First-principles data

Task: estimate the r2SCAN+rVV10 result for MgZnGe₂O₆ [R3].
Answer: electron effective mass 0.30 m₀

Q: What does DFT-PBEsol give for SrCaSn₂O₆ [Fm-3m]?
A: The electron effective mass is 0.21 m₀.

Q: What does DFT (r2SCAN) give for SrPbSi₂O₆ [P4/mmm]?
A: The electron effective mass is 0.30 m₀.

Q: What does DFT-PBE give for In2ScAlO6 [I4/m] (at 4 GPa)?
A: The electron effective mass is 0.19 m₀.

Q: What does GFN1-xTB (tight binding) give for Si₂CN₄ [Aea2] (+3.6% (001) biaxial strain)?
A: The electron effective mass is 1.44 m₀.

In experiments on unstrained InGaZnO4 (R-3m), the electron mass is 0.2 m_e (Seebeck coefficient against carrier density).
Q: What does DFT-PBE give for InGaZnO₄ [R3m] (-0.8% (0001) biaxial strain)?
A: The electron effective mass is 0.18 m₀.

Q: What does DFT (r2SCAN) give for Ga₃ScO₆ [R3] (at the lattice parameters of Ga₃AlO₆)?
A: The electron effective mass is 0.37 m₀.

Q: What does DFT (LDA) give for PbSiP2 [R3m] (remark: doubtful: the gap is so narrow that the bands may be inverted)?
A: The electron effective mass is 0.30 m₀.